Calculated properties

compound; symmetry; system; method; result; expt.
Sr4Fe2Ru2O11; I4/mmm; -; r²SCAN+U; "density 5.71 g/cm³; energy above competing phases 87 meV/atom"; -
KMnSe2; I-4m2; -; PBE; "density 3.87 g/cm³; energy above competing phases 111 meV/atom; cohesive energy 3.19 eV/atom; states at Fermi level 0.44 per eV per atom"; -
Cs₃YF₆; I4/mmm; -; r2SCAN; volume 25 Å³/atom; volume = 23.21 Å³/atom (diffraction)
Al₂ZrTe₆; Pm; -; r²SCAN+D4; magnetic moment 0.0 μB/atom; -
Co3ZnN; Pm-3m; double counting: fixed, kelvin: 600; PBEsol+DMFT at 600 K with a fixed double counting, paramagnetic; "paramagnet's gap by DMFT 0.0 eV; mass enhancement by DMFT 2.2; electronic heat capacity coefficient γ by DMFT, per formula unit 39.4 mJ/(mol K²); paramagnet's largest lasting local moment along one axis by DMFT 0.6 μB; largest instantaneous local moment along one axis by DMFT 1.51 μB"; -
Li₃La₃W₂O₁₂; P1; -; r2SCAN; "density 6.75 g/cm³; cohesive energy 6.27 eV/atom"; -
AuHg; P-3m1; -; r2SCAN; formation energy 0.1 eV/atom; -
HgC₂H₆; Pnnm; -; r²SCAN+D3; volume 11 Å³/atom; -